DFT results

1. ordered ZnS0.5Se0.5 [P-4m2], under uniaxial strain of +2.4% in the [001] direction: DFT-PBE (remark: without LO-TO splitting) highest-frequency Γ mode without LO–TO splitting 268 1/cm
2. Pt2NaS3 [R-3m]: DFT-PBEsol (remark: without LO-TO splitting) highest-frequency Γ mode without LO–TO splitting 356 1/cm
3. PtTaS4, nanosheet: DFT-PBE (remark: without LO-TO splitting) highest-frequency Γ mode without LO–TO splitting 327 1/cm
4. BiKO2 [R-3m], external pressure of 10 GPa: DFT-PBE (remark: without LO-TO splitting) highest-frequency Γ mode without LO–TO splitting 432 1/cm
5. Mn6IrFeN2 [Fm-3m]: SevenNet-l3i5 (machine-learned potential) (remark: without LO-TO splitting) highest-frequency Γ mode without LO–TO splitting 601 1/cm
6. AuPd4In3 [P-6m2]: PET-OMat-S (machine-learned potential) (remark: without LO-TO splitting) highest-frequency Γ mode without LO–TO splitting 191 1/cm
7. ordered Sn0.375Si0.625 [Amm2]: GFN1-xTB (tight binding) (remark: without LO-TO splitting) highest-frequency Γ mode without LO–TO splitting 466 1/cm
8. Al2NiNb [I-4m2]: MACE-MPA-0 (machine-learned potential) (remark: without LO-TO splitting) highest-frequency Γ mode without LO–TO splitting 354 1/cm
9. WC-type MoP: vdW-DF-C09 (remark: without LO-TO splitting) highest-frequency Γ mode without LO–TO splitting 412 1/cm; vs experimental value: highest zone-centre phonon = 409 cm⁻¹ (single crystal, Raman at room temperature)
10. ZrZnI6 [R3]: PET-OMat-S+D3(BJ) (machine-learned potential) (remark: without LO-TO splitting) highest-frequency Γ mode without LO–TO splitting 191 1/cm
11. WS2, sheet, -0.8% biaxial strain in its plane: DFT-r2SCAN (remark: without LO-TO splitting) highest-frequency Γ mode without LO–TO splitting 441 1/cm
12. SnGeSi2O8 [P2/m]: rigid-ion Morse (force field) (remark: without LO-TO splitting) highest-frequency Γ mode without LO–TO splitting 970 1/cm